Simulation summary

Calculations on wurtzite ZnS (-2% equibiaxial strain in (0001)) with DFT-PBE yield an out-of-plane strain ε⊥ for the (0001) orientation of 1.174 %.
With DFT-PBE, we obtain for a 2D slab of TlGaSSe an average in-plane Young's modulus of the sheet of 49.18 N/m.
With DFT-PBEsol, we obtain for ordered Ge0.5Si2.5N4 (space group Pm) a directionally averaged hole effective mass (harmonic mean) of 1.060 m_e.
Calculations on ScGaO3 (space group R32) with DFT-PBE yield a theoretical density of 4.911 g/cc, an average nearest-neighbor distance of 2.012 Å, an a-axis length of 5.200 Å, a lattice constant c of 14.09 Å and a Ga-site bond length averaged over the 6 nearest neighbours of 2.050 Å.
Calculations on ordered Cd0.2Zn0.8O (space group I-4m2) with AM05 (remark: doubtful) yield a directionally averaged hole effective mass (harmonic mean) of 0.322 m_e.
With DFT (LDA), we obtain for Bi2Te3 (space group R-3m) a volume per atom of 33.2 A^3/atom. In experiments on it, the volume is 33.95 Å³/atom (diffraction).
Calculations on MgCdZnO3 (space group Cm) (at 8 GPa) with MACE-MPA-0 (machine-learned potential) yield a volume per atom of 12.8 A^3/atom.
With GW (G0W0 from PBE), we obtain for PbF4 (space group I4/mmm) a computed energy gap of 3.75 eV.
Calculations on zinc-blende CdS with MACE-MPA-0 (machine-learned potential) yield a G_Hill of 14.19 GPa, an E_VRH of 38.98 GPa, an energy relative to wurtzite of 3.93 meV per atom, a Voigt-Reuss-Hill Poisson ratio ν_VRH of 0.374, a longitudinal acoustic velocity (polycrystalline average) of 3.926 km s⁻¹ and a transverse wave speed cT in a polycrystalline solid of 1.764 km s⁻¹. Experiment gives CdS (P63mc) a Young's modulus of 42 GPa. Experiment gives CdS (hexagonal, P63mc) a shear modulus of 15 GPa (polycrystal, 293 K) and a Poisson's ratio of 0.38 (293 K, polycrystal average from single-crystal data). Experiment gives CdS (hexagonal, class 6mm, P63mc) a transverse speed of sound of 1800 m/s (piezoelectrically stiffened shear mode v4D). Experiment gives CdS (wurtzite, P63mc) a longitudinal speed of sound of 4.24 km/s.
Calculations on Hf2TiSnO8 (space group Immm) (+0.75% uniaxial strain parallel to [010]) with DFT-PBEsol yield a directionally averaged hole effective mass (harmonic mean) of 1.872 m_e, a strain-induced change in total energy of 0.631 meV per atom and an applied uniaxial stress (σ > 0 for tension) of 2.600 GPa.
Calculations on Tl2CO3 (space group C2/m) (+4.5% biaxial strain in the (010) plane, other dimensions held) with DFT (r2SCAN) (remark: doubtful) yield a directionally averaged hole effective mass (harmonic mean) of 3.800 m_e.
Calculations on Ge3As4 (space group P31c) with SevenNet-l3i5 (machine-learned potential) yield a volume per atom of 25.3 A^3/atom.
Calculations on ordered Hf0.5Zr0.5O2 (space group P-4m2) with DFT-PBE yield a volume per atom of 11.4 A^3/atom.
With DFT-PBE, we obtain for beta-Li3VO4 (-1.6% uniaxial strain parallel to [010]) (remark: without LO-TO splitting) a highest phonon wavenumber at q = 0 (without LO–TO splitting) of 825 cm⁻¹. Measurements on unstrained Li3VO4 (Pmn21) find a highest zone-centre phonon of 884 cm⁻¹ (powder, infrared absorption).
Calculations on AgCu5Sb2 (space group Amm2) (+2% equibiaxial strain in (001)) with DFT-PBE yield a volume per atom of 16.3 A^3/atom.
Calculations on Cs4HFBr2 (space group Cmmm) (-2.4% equibiaxial strain in (010)) with CHGNet 0.3.0+D3(BJ) (machine-learned potential) yield a strain-induced change in total energy of 3.897 meV per atom and a half-trace of the in-plane stress tensor (compression negative) of -0.748 GPa.
Calculations on BiGaSe2Te (space group R3m) with vdW-DF-C09 (remark: doubtful: it includes the strain energy of another functional's geometry) yield a formation energy of -0.33 eV per atom.
With MACE-MPA-0 (machine-learned potential), we obtain for ZrMoSiN (space group R3m) a G_Hill of 35.75 GPa, an E_VRH of 95.34 GPa, a c11 of 194.0 GPa, a c12 of 91.77 GPa, a c13 of 86.73 GPa and a c33 of 80.58 GPa.
Calculations on MoO3 (space group Cmcm) (+2% equibiaxial strain in (010)) with rev-vdW-DF2 yield an a-axis length of 3.843 Å, a b lattice parameter of 14.06 Å, a lattice constant c of 3.823 Å, a theoretical density of 4.630 g/cc, an average nearest-neighbor distance of 1.816 Å and a shortest Mo nearest-neighbour distance of 1.679 Å. Measurements on unstrained MoO3 (orthorhombic, Pnma) find a density of 4.71 g/cm³.
Calculations on CSi11 (space group P3m1) with SevenNet-l3i5 (machine-learned potential) yield a formation energy of 0.14 eV per atom.
Calculations on CrTi2HfN4 (space group Pmmm) with DFT-PBE yield a density of states within about 0.2 eV of the Fermi energy of 0.392 states/eV per atom, an electron spin polarization in an energy window around EF of -5.59 % and a maximum atom-resolved spin moment of 1.969 μ_B.
Calculations on Lu5Nd3VCd3 (space group P63mc) with DFT-PBE yield an a-axis length of 10.59 Å and a lattice constant c of 6.811 Å.
Calculations on ordered GeSe0.8Te0.2 (space group C2/m) (at 2 GPa) with DFT-PBEsol yield a volume per atom of 21.6 A^3/atom.
Calculations on calcite-type GaBO3 ((0001)-plane biaxial strain: +3%, cell clamped out of plane) with DFT-PBEsol yield an average nearest-neighbor distance of 1.528 Å, a shortest O nearest-neighbour distance of 1.398 Å and a maximum first-shell bond length around oxygen of 1.398 Å.